DFT-PBEsol gives LiLuNiSn [F-43m] a volume of 16 Å³ per atom.
DFT-PBEsol gives LaMn7O12 [Im-3] (at 6 GPa) a volume of 10 Å³ per atom.
DFT-r2SCAN predicts that ZrTiCo2 [Fm-3m] has a volume of 15 Å³ per atom.
Experiment gives unstrained Cu2ZnSiS4 (Pmn21) a volume of 18.26 Å³/atom (296 K, diffraction). DFT-r2SCAN predicts that Cu2ZnSiS4 [Pc] (-3% biaxial strain in the (001) plane) has a volume of 17 Å³ per atom.
DFT-PBEsol predicts that Y4Zn3Ga [R-3m] has a volume of 22 Å³ per atom.
DFT-r2SCAN gives SiCoGe [Pnma] (-1% uniaxial strain along [010]) a volume of 14 Å³ per atom.
DFT-r2SCAN gives Ti6ZnGa [Pm-3] (+3% biaxial strain in the (001) plane) a volume of 17 Å³ per atom.
MS0 predicts that Mg2BeZn2Te5 [I-4m2] has a volume of 29 Å³ per atom.
DFT-PBEsol predicts that Ta5Nb [P-3m1] (-0.75% uniaxial strain along [0001]) has a volume of 18 Å³ per atom.
DFT-PBEsol gives Mg4Ir4Ga2SiGe [I4mm] a volume of 17 Å³ per atom.
Experimentally, unstrained Cu2O (Pn-3m) has a volume of 12.96 Å³/atom (diffraction). DFT-r2SCAN predicts that Cu2O [Imma] (-0.5% biaxial strain in the (010) plane) has a volume of 13 Å³ per atom.
DFT-HSE06 predicts that MgCdY6Sn4 [P4/mmm] has a volume of 27 Å³ per atom.
PET-MAD-S 1.6 (machine-learned potential) predicts that Zr3Ti5Si8 [Pm] has a volume of 16 Å³ per atom.
DFT-r2SCAN gives NaBaLaBr6 [P3] (-0.5% biaxial strain in the (0001) plane) a volume of 31 Å³ per atom.
N12 gives Mo4N3 [I4/mmm] a volume of 11 Å³ per atom.
DFT-r2SCAN gives LuAlH6 [R-3m] a volume of 8 Å³ per atom.
PET-OMat-S (machine-learned potential) gives Cu7Si2 [P-3m1] a volume of 12 Å³ per atom.
DFT-PBEsol predicts that CaSc2Pt3 [P4/mmm] has a volume of 18 Å³ per atom.
DFT-r2SCAN predicts that TiW2Mo3Co7 [R3m] has a volume of 13 Å³ per atom.
DFT-PBEsol gives Ta5Cr2 [R-3m] a volume of 16 Å³ per atom.
DFT-r2SCAN predicts that NbCu7 [Fm-3m] has a volume of 13 Å³ per atom.
DFT-r2SCAN predicts that RbAuF6 [R-3] has a volume of 16 Å³ per atom.
PET-MAD-S 1.6 (machine-learned potential) gives In3B2As4Sb [Cm] a volume of 23 Å³ per atom.
DFT-PBEsol gives Sr4Pd2Au [R-3m] (R-3m order with 50% unlike pairs) a volume of 29 Å³ per atom.